Calculated properties

SnIn5Y6 in No. 71 | r2SCAN | cell volume per atom: 26.6 A^3/atom
CdN4H10S2O8 in No. 2 | r²SCAN+rVV10 | cell volume per atom: 8.9 A^3/atom; vs measured: volume 9.10 Å³/atom (120 K, diffraction)
AlPdZr in No. 194 | r2SCAN | cell volume per atom: 17.2 A^3/atom
InPd14Ni in No. 38 | r2SCAN | cell volume per atom: 15.0 A^3/atom
Cs2Sb2O5 in No. 1 | r2SCAN | cell volume per atom: 22.8 A^3/atom
AuCsO in No. 139 | r²SCAN+rVV10 | cell volume per atom: 26.0 A^3/atom; vs measured: volume 26.54 Å³/atom (diffraction)
CuPt7Pd2Sb2 in No. 65 | r2SCAN | cell volume per atom: 16.2 A^3/atom
CoNaCs2H6 in No. 164 | r2SCAN | cell volume per atom: 18.0 A^3/atom
CuTl3Cs3Br8 in No. 12 | r²SCAN+rVV10 | cell volume per atom: 41.1 A^3/atom
Ta4SiSe8 in No. 216 | r2SCAN | cell volume per atom: 21.6 A^3/atom
Fr2CrCl5·4H2O in No. 15 | r²SCAN+U | cell volume per atom: 18.8 A^3/atom
InPt3Ca2Si4 in No. 115 | r2SCAN | cell volume per atom: 18.3 A^3/atom
CH5ClN6 in No. 14 | r²SCAN+rVV10 | cell volume per atom: 10.2 A^3/atom; vs measured: volume 10.51 Å³/atom (153 K, diffraction)
Cu2VZrGe4 in No. 99 | r2SCAN | cell volume per atom: 15.2 A^3/atom
Ca4SiN4 in No. 2 | r2SCAN | cell volume per atom: 14.5 A^3/atom; vs measured: Ca4SiN4 (P21/c): volume 15.05 Å³/atom (293 K, diffraction)
Pt4MoNb in No. 47 | r2SCAN | cell volume per atom: 15.5 A^3/atom
SrYbO2H2Cl2 in No. 156 | r2SCAN | cell volume per atom: 17.1 A^3/atom
CaCoNiGe2 in I-4m2 | r2SCAN | cell volume per atom: 16.4 A^3/atom
AcUS4 in C2/c | r²SCAN+rVV10 | cell volume per atom: 26.4 A^3/atom
K4Tb3YS8 in R-3m | r²SCAN+rVV10 | cell volume per atom: 25.6 A^3/atom
Ca2YAg2Al7 in R-3m | r2SCAN | cell volume per atom: 19.9 A^3/atom
C18H18ClNOS in No. 2 | r²SCAN+rVV10 | cell volume per atom: 9.7 A^3/atom
RbCl3 in No. 62 | r²SCAN+rVV10 | cell volume per atom: 29.0 A^3/atom
Ta2Ce5O12 in No. 12 | r²SCAN+U | cell volume per atom: 15.2 A^3/atom